{"formula": "Al4N2PAs", "sg": "Pm", "xc": "r2SCAN", "V/N [Å^3/atom]": 15.5}
{"formula": "ordered LaTa0.5Nb1.5Rh2", "sg": "C222", "xc": "PET-OMat-S (machine-learned potential)", "V/N [Å^3/atom]": 21.4}
{"formula": "MgZnO2", "sg": "Pmmn", "case": "+1% biaxial strain in the (100) plane", "xc": "optB88-vdW", "V/N [Å^3/atom]": 10.0}
{"formula": "W3S2Se4", "sg": "P3m1", "xc": "r2SCAN+rVV10", "V/N [Å^3/atom]": 19.8}
{"formula": "YRhC2", "sg": "Amm2", "xc": "PBEsol", "V/N [Å^3/atom]": 13.0}
{"formula": "BiLaCa2O6", "sg": "R-3", "xc": "r2SCAN+rVV10", "V/N [Å^3/atom]": 15.3}
{"formula": "ordered Cs1.5Rb0.5NiO2", "sg": "Amm2", "xc": "r2SCAN50", "V/N [Å^3/atom]": 25.1}
{"formula": "4Hb-TaS2", "case": "biaxially strained by -2.25% in the (11-20) plane", "xc": "rVV10", "V/N [Å^3/atom]": 19.1, "expt.": "unstrained TaS2 (Fmm2): volume 35.06 Å³/atom (diffraction)"}
{"formula": "Sc5GaN6", "sg": "Pmmm", "xc": "r2SCAN", "V/N [Å^3/atom]": 11.2}
{"formula": "ZnPd3", "sg": "I4/mmm", "xc": "LDA", "V/N [Å^3/atom]": 13.8}
{"formula": "PbCs2F6", "sg": "P-3m1", "case": "at 1.5 GPa", "xc": "PBEsol", "V/N [Å^3/atom]": 18.7}
{"formula": "Ru2SrP2", "sg": "Fmmm", "xc": "HSE12+SOC", "V/N [Å^3/atom]": 18.0}
{"formula": "Al2WO6", "sg": "P-31m", "case": "-3.6% biaxial strain in the (0001) plane", "xc": "PET-OMat-S (machine-learned potential)", "V/N [Å^3/atom]": 9.2}
{"formula": "Cd2OS", "sg": "P3m1", "xc": "r2SCAN+D3(BJ)+SOC", "V/N [Å^3/atom]": 20.2}
{"formula": "GaCa2Ge", "sg": "Amm2", "xc": "PET-MAD-S 1.6 (machine-learned potential)", "V/N [Å^3/atom]": 25.4}
{"formula": "HfTi2N2", "sg": "C2/m", "xc": "r2SCAN-L", "V/N [Å^3/atom]": 12.3}
{"formula": "wurtzite-kesterite ZnCu2SiS4", "case": "[100] axis strained uniaxially by +1%", "xc": "r2SCAN", "V/N [Å^3/atom]": 18.0, "expt.": "unstrained ZnCu2SiS4 (Pmn21): volume 18.26 Å³/atom (296 K, diffraction)"}
{"formula": "orthorhombic OsB2", "sg": "Pmmn", "case": "-2% biaxial strain in the (001) plane", "xc": "PET-OMat-S (machine-learned potential)", "V/N [Å^3/atom]": 9.0, "expt.": "unstrained OsB2 (Pmmn): volume 9.14 Å³/atom (diffraction)"}
{"formula": "Al2Ga3InP6", "sg": "P3m1", "xc": "MACE-MPA-0 (machine-learned potential)", "V/N [Å^3/atom]": 21.8}
{"formula": "Cr3Si-type PtV3", "case": "[110] axis strained uniaxially by -1.5%", "xc": "HISS", "V/N [Å^3/atom]": 13.4, "expt.": "unstrained PtV3 (Pm-3n): volume 13.95 Å³/atom (diffraction)"}
{"formula": "PdSr2Ge", "sg": "Amm2", "xc": "PET-MAD-S 1.6 (machine-learned potential)", "V/N [Å^3/atom]": 28.8}
{"formula": "CuPt", "sg": "P4/mmm", "xc": "AM05", "V/N [Å^3/atom]": 13.2}
{"formula": "CuLaSeTe", "sg": "R-3m", "xc": "GAM", "V/N [Å^3/atom]": 29.8}
{"formula": "Mo2V5", "sg": "I4/mmm", "xc": "OFR2", "V/N [Å^3/atom]": 13.7}
{"formula": "Cu2AgNi", "sg": "I-4m2", "xc": "r2SCAN", "V/N [Å^3/atom]": 12.6}
{"formula": "ZrTiNi2Ge4", "sg": "P4mm", "case": "at 20 GPa", "xc": "MS0", "V/N [Å^3/atom]": 13.4}
{"formula": "GaN", "case": "biaxially strained by +1% in the (10-10) plane", "xc": "PBEsol", "V/N [Å^3/atom]": 11.5, "expt.": "unstrained GaN (P63mc): volume 11.52 Å³/atom (diffraction)"}
{"formula": "Al3CuAgLa", "sg": "P-6m2", "xc": "LDA", "V/N [Å^3/atom]": 17.9}
{"formula": "Zr2WHfC4", "sg": "Pmmm", "xc": "r2SCAN", "V/N [Å^3/atom]": 12.1}
{"formula": "ordered MgS0.5Se0.25Te0.25", "sg": "R3m", "xc": "PET-MAD-S 1.6 (machine-learned potential)", "V/N [Å^3/atom]": 26.1}
{"formula": "AlZn2Ti3", "sg": "P4/mmm", "xc": "LDA", "V/N [Å^3/atom]": 14.6}
{"formula": "In3PAs2", "sg": "Imm2", "xc": "BLYP+D3(BJ)", "V/N [Å^3/atom]": 28.1}